Computed values

Ga₃Al₂PAs₄ in R3m, no. 160; AM05; calculated VBM–CBM gap 1.1 eV
Sr2Zn2Sb2O in P63/mmc; HSE06 hybrid DFT; calculated smallest valence-to-conduction band gap at the same k-point 1.735 eV
SiGe₄C in I-4m2, no. 119, 3 GPa; DFT (PBEsol) (remark: without LO-TO splitting); highest optical phonon frequency at Γ 542 cm⁻¹
GaAlPSb in I2₁2₁2₁, no. 24; DFT (PBEsol); formation energy from the elements -0.2 eV atom⁻¹
Cs₂KNaOI₂ in Immm, no. 71, biaxially strained by -2.4% in the (001) plane; DFT (PBEsol); calculated smallest valence-to-conduction band gap at the same k-point 1.724 eV
delafossite PdCoO2 in R-3m, +1.2% biaxial strain in the (0001) plane; r2SCAN meta-GGA; calculated VBM–CBM gap 0.0 eV; vs experimental value: unstrained PdCoO2 (R-3m): band gap = 0 eV (a metal, no gap)
Na₂TiTeO₆ in R-3, no. 148; HSE06 hybrid DFT; calculated smallest valence-to-conduction band gap at the same k-point 3.817 eV
CsAu3S2 in P-3m1; PBEsol+D3(BJ) (remark: doubtful: it relaxed to a cell whose proportions differ from the given one's by over 8%); calculated smallest valence-to-conduction band gap at the same k-point 1.393 eV
Ga₃BP₄ in R3m, no. 160; BEEF-vdW; min. optical phonon freq. at Γ (imag. as negative) 68.55 cm⁻¹
Ti2Rh6B in Fm-3m; r2SCAN+D3(BJ); density of states within about 0.2 eV of the Fermi energy 0.550 states/eV per atom
Li2NaInCl6 in R3, -2.4% biaxial strain in the (10-10) plane; r2SCAN+D3(BJ); volume 21 Å3/atom
BaZn5 in P6/mmm; HSE06 hybrid DFT; volume 22 Å3/atom
ZnAlAsSe in R3m, no. 160, biaxially strained by -1% in the (0001) plane; r2SCAN meta-GGA; volume 22 Å3/atom
InGaSe₂Te in Cm, no. 8, biaxially strained by -2.25% in the (001) plane; rVV10; volume 28 Å3/atom
Ba₂In₂O₅ in P4/mmm, no. 123; SCAN+rVV10; formation energy from the elements -2.4 eV atom⁻¹
MoCu₂Ag in P4/mmm, no. 123; optB88-vdW; density of states within about 0.2 eV of the Fermi energy 0.492 states/eV per atom; average Fermi velocity 5.443 10⁵ m/s
Ti₂Cu₃Ga in P4/mmm, no. 123; revTPSS; magnetization M 0.2 μB/atom
LuTiNO₂ in I2₁2₁2₁, no. 24; r2SCAN meta-GGA (remark: without LO-TO splitting); highest optical phonon frequency at Γ 883 cm⁻¹
CdIn₂SiO₆ in R3, no. 146, (0001) plane strained biaxially by +2.25%, remaining dimensions unchanged; DFT (PBEsol); low-frequency dielectric constant 18
delafossite AgAlO₂ in R-3m, no. 166, biaxially strained by +0.8% in the (0001) plane; r2SCAN meta-GGA; min. optical phonon freq. at Γ (imag. as negative) 98.17 cm⁻¹; isotropic average of the lattice thermal conductivity tensor at 300 K 40.27 W m-1 K-1; κL (⊥ c, 300 K) 41.90 W m-1 K-1; κph ∥ c at 300 K 37.02 W m-1 K-1; lattice thermal conductivity (κxx + κyy + κzz)/3 at 300 K with one isotope per element 40.75 W m-1 K-1
NaBaAs in F-43m, no. 216; DFT (PBEsol); VRH shear modulus G 11.73 GPa; E_Hill 30.89 GPa; elastic stiffness c11 52.63 GPa; elastic stiffness c12 15.88 GPa; elastic stiffness c44 8.61 GPa
AgCuCdSiTe₄ in I-4, no. 82; mBEEF; volume 29 Å3/atom
NaO2Cl in Cmcm; r2SCAN meta-GGA; electron band mass 1.02 m0
SnSiGe₂ in P3m1, no. 156, 3 GPa; MVS; calculated VBM–CBM gap 0.3 eV
VCuNi in P-6m2, no. 187, same cell size and shape as VPtNi; PET-OMat-S (machine-learned potential) (remark: without LO-TO splitting); highest optical phonon frequency at Γ 229 cm⁻¹
Bi₂O₂Se in I4/mmm, no. 139, (110) plane strained biaxially by +3%, remaining dimensions unchanged; SCAN+rVV10; calculated smallest valence-to-conduction band gap at the same k-point 1.332 eV
Zr₂Fe₂Ga in C2/m, no. 12; DFT (PBEsol); volume 16 Å3/atom
CuAlSnSe₄ in I-4, no. 82, biaxially strained by +2% in the (001) plane; r2SCAN meta-GGA; energy relative to the unstrained structure 3.090 meV/atom; mean in-plane normal stress in the tension-positive convention 0.948 GPa
Na₂ZnCl₄ in Cmmm, no. 65; DFT-LDA; volume 22 Å3/atom
CaPtPb₂O₆ in Cmmm, no. 65, +1.5% strain applied along the [100] axis; r2SCAN meta-GGA; min. optical phonon freq. at Γ (imag. as negative) 71.87 cm⁻¹
AsSCl in P3m1, no. 156, same cell size and shape as SbSCl; rev-vdW-DF2; min. optical phonon freq. at Γ (imag. as negative) -26.61 cm⁻¹
2H-VTe₂; TM; magnetization M 0.3 μB/atom